Simulation summary

Calculations on CaBaF2Cl2 (No. 99) with PW91 yield a conduction-band effective mass of 0.58 m_e.
With PW91, we obtain for Al3LiGd (No. 107) (remark: doubtful) a DOS within ~0.2 eV of EF of 0.255 states/eV per atom and a near-EF spin polarization of -19.90 %.
With DFT-PBE, we obtain for Pb6CdSe2Te5 (No. 160) a conduction-band effective mass of 0.64 m_e.
Calculations on clausthalite (lead monoselenide) ((001) in-plane biaxial strain of -0.8%) with PW91 (remark: without LO-TO splitting) yield a maximum zone-center phonon frequency (no LO-TO splitting) of 54 cm^-1. Experiment gives unstrained PbSe (NaCl type, Fm-3m) a zone-centre TO phonon of 44 cm⁻¹ (77 K).
Calculations on Cd7MgSe3Te5 (No. 8) (+1% uniaxial strain parallel to [010]) with PET-OMAD-S (machine-learned potential) yield an energy relative to the unstrained structure of 0.367 meV per atom and a tension-positive uniaxial stress of 0.365 GPa.
Calculations on a two-dimensional structure of SnTiS4 (in-plane εxx = εyy = +1.2%) with DFT-PBE yield an EA of 6.34 eV.
With rVV10, we obtain for Ge2Sc2O5 (No. 164) a harmonic mean of the directional hole effective masses of 1.825 m_e.
Calculations on AlBN2 (No. 187) (pressure: 1.5 GPa) with PBE+D3 yield a harmonic mean of the directional hole effective masses of 1.854 m_e.
Calculations on tetragonal rutile tin(IV) oxide (pressure: 8 GPa) with PBE+D3(BJ) yield a harmonic mean of the directional hole effective masses of 1.395 m_e, an elastic constant C11 of 235.9 GPa, an elastic constant C12 of 222.7 GPa, an elastic constant C13 of 168.0 GPa, an elastic constant C33 of 432.3 GPa and an elastic constant C44 of 93.06 GPa. In experiments on SnO2 (P42/mnm) at ambient pressure, the C11 is 261.7 GPa (single crystal), the C12 is 177.2 GPa (single crystal), the C13 is 156 GPa (single crystal, ultrasonic pulse superposition), the C33 is 449 GPa (single crystal, ultrasonic pulse superposition) and the C44 is 103.1 GPa (single crystal, 300 K).
Calculations on FeO4 (No. 15) (fixed RuO4 cell) with r2SCAN+D3(BJ) yield a conduction-band effective mass of 2.11 m_e.
With DFT-PBEsol, we obtain for GeSi5 (No. 119) ((110) in-plane biaxial strain of -1.5%) a cell volume per atom of 20.2 Å³/atom.
Calculations on Ca2Hg2CTe (P-6) with DFT-PBE yield an E_f of 0.02 eV per atom.
With DFT-PBEsol, we obtain for TaSbO5 (P2/m) (+2.4% biaxial strain in the (001) plane, other dimensions held) (remark: doubtful: the gap is so narrow that the bands may be inverted) a harmonic mean of the directional hole effective masses of 1.704 m_e.
Calculations on Zr2VCN2 (P-3m1) with revTPSS (remark: doubtful) yield a DOS within ~0.2 eV of EF of 0.445 states/eV per atom.
Calculations on MoSeTe (No. 164) (-3.6% biaxial strain in (0001), no Poisson relaxation) with PET-OMAD-S+D3(BJ) (machine-learned potential) (remark: without LO-TO splitting) yield a maximum zone-center phonon frequency (no LO-TO splitting) of 343 cm^-1.
With WC, we obtain for stannite copper iron tin sulphide a net magnetic moment μ of 0.49 μ_B/atom.